* tetragonal calcium copper oxide (CaCu2O4) (I41/a): GGA-PBEsol mean atomic volume 10.8 Å^3/atom
* rhombohedral Li3CaRu2Ga6 intermetallic (R3m): SOGGA mean atomic volume 16.4 Å^3/atom
* orthorhombic tantalum carbide (Cmcm): PET-MAD-S 1.6 (machine-learned potential) mean atomic volume 12.3 Å^3/atom [observed: TaC (Fm-3m): volume 11.04 Å³/atom (diffraction)]
* triclinic AlPO3Se (P1): r²SCAN mean atomic volume 18.0 Å^3/atom
* orthorhombic calcium germanide (CaGe) (Cmcm): GGA-PBEsol mean atomic volume 24.0 Å^3/atom
* rhombohedral La2AsBi (R-3m): MS-PBEl mean atomic volume 32.8 Å^3/atom
* BaAu2SnO2Se2 (C2): BEEF-vdW mean atomic volume 28.1 Å^3/atom
* tetragonal Ag2SbAlTe4 (I-4): r²SCAN mean atomic volume 34.0 Å^3/atom